First-principles data

- VPbS$_3$ (No. 194): PBE total magnetic moment per atom 0.11 μ_B/atom
- AlGa$_5$N$_6$ (No. 157), (0001) in-plane biaxial strain of -0.75%: PBE static relative permittivity 10.3
- SnMoSi (No. 153), (0001) in-plane biaxial strain of -1%: r2SCAN+D3(BJ) cell volume per atom 16.0 Å³ per atom
- HfTiSe4 (P21/m), P21/m order with 50% unlike pairs: PBEsol+SOC (remark: doubtful: it includes the strain energy of another functional's geometry) formation energy -1.10 eV per atom
- AlYLa$_2$O$_6$ (No. 123), lattice parameters set to La$_2$RuAlO$_6$ values: PBEsol nearest-neighbor distance averaged over all atoms 2.016 Å, ⟨d⟩ from the Y site to its 6 NNs 1.986 Å
- Ge$_2$ZrSiO$_6$ (No. 25): PBEsol m$_e$* 0.38 mₑ
- Se (No. 152), under an applied pressure of 1 GPa: LDA (remark: doubtful: it includes the strain energy of another functional's geometry) enthalpy relative to the P3221 phase 0.08 meV/atom
- Y2Sc5N7 (R-3m): PET-MAD-S 1.6 (machine-learned potential) (remark: without LO-TO splitting) ω$_{max}$(Γ) 637 cm⁻¹
- W2MoReTe8 (Pm): PBE+D3(BJ) formation energy -0.10 eV per atom
- SrZn2N2 (P2/m), -1.6% uniaxial strain along [100]: optB88-vdW cell volume per atom 15.0 Å³ per atom
- α-MgLiP, uniaxially strained by +0.5% along [110]: PBEsol softest optical mode frequency at q = 0 (negative if unstable) 303.6 cm⁻¹, ε$_∞$ (isotropic average) 7.024, mean long-wavelength refractive index 2.650
- NaLiO (No. 129), (001)-plane biaxial strain: -2.4%, cell clamped out of plane: PBEsol static relative permittivity 8.4
- ZnMgO$_2$ (No. 8), (010) in-plane biaxial strain of -0.5%: PBEsol calculated smallest direct gap 1.782 eV; vs expt.: ZnMgO2 (alloy, P63mc): band gap = 4.5 eV (film)
- Ga$_4$ZnNi (No. 12), (001) in-plane biaxial strain of -2.25%: MACE-MPA-0 (machine-learned potential) cell volume per atom 16.6 Å³ per atom
- HgCd$_5$S$_6$ (No. 164): PBEsol formation energy -0.45 eV per atom
- HfMo2Si2 (I4/mmm): PET-OMat-S (machine-learned potential) cell volume per atom 16.4 Å³ per atom
- MoWS$_2$Se$_2$ (No. 156), (0001) in-plane biaxial strain of +0.5%: PBE+D3(BJ) directionally averaged hole effective mass (harmonic mean) 0.736 mₑ
- NiAs$_2$ (No. 15): PBEsol cell volume per atom 17.1 Å³ per atom; vs expt.: NiAs2 (Pnnm): volume = 16.29 Å³/atom (diffraction)
- TaSbO$_5$ (No. 107): PET-OMAD-S+D3(BJ) (machine-learned potential) softest optical mode frequency at q = 0 (negative if unstable) -146.3 cm⁻¹
- BaSnRu2O6 (Imm2): PBE D(E) averaged from about 0.2 eV below to about 0.2 eV above E$_F$ 0.636 states/eV per atom, near-E$_F$ spin polarization -17.39 %, largest local spin magnetic moment μ$_{spin}$ 0.610 Bohr magnetons
- Hf$_2$S$_3$Se, 2D form: PBE electron affinity (EA) 5.10 eV
- Sn$_2$TiN$_4$ (No. 122): PBE m$_e$* 0.45 mₑ
- Fe$_5$LiO$_4$F$_8$ (No. 65): PBE+U a 6.413 Å, unit-cell parameter b 6.864 Å, c-axis lattice parameter 9.154 Å
- Si3C5 (P-43m), -2.25% biaxial strain in the (001) plane: GW (G0W0 from PBE) calculated E$_g$ 1.92 eV
- CuLi$_2$ClBr$_2$ (No. 156): LDA (remark: doubtful: it includes the strain energy of another functional's geometry) formation energy -1.33 eV per atom
- anhydrite (CaSO$_4$): LDA formation energy -2.54 eV per atom; vs expt.: formation enthalpy = -1432.7 kJ/mol (298 K)
- ZnHgTe$_2$ (No. 160), (0001)-plane biaxial strain: +2.4%, cell clamped out of plane: Stillinger-Weber (force field) softest optical mode frequency at q = 0 (negative if unstable) 45.22 cm⁻¹
- 4H-Ge, (0001) in-plane biaxial strain of +1%: Tersoff (force field) cell volume per atom 23.0 Å³ per atom; vs expt.: unstrained Ge (Fd-3m): volume = 22.64 Å³/atom (298 K, diffraction)
- PbGa2O4 (Cc): PET-OMat-S (machine-learned potential) cell volume per atom 15.8 Å³ per atom; vs expt.: PbGa2O4 (P1): volume = 15.07 Å³/atom (diffraction)
- MgSnO2 (Imma): PET-MAD-S 1.6+D3(BJ) (machine-learned potential) cell volume per atom 16.4 Å³ per atom
- AlGaO$_3$ (No. 161), uniaxially strained by +1% along [1$\bar{1}$00]: HSE06 calculated E$_g$ 5.72 eV; vs expt.: AlGaO3 (alloy, R-3c): band gap = 6.45 eV (film, XPS energy-loss onset)
- wurtzite GaAs, uniaxially strained by -2.25% along [11$\bar{2}$0]: LDA m$_e$* 0.03 mₑ; vs expt.: unstrained GaAs (zincblende, F-43m): electron mass = 0.068 m_e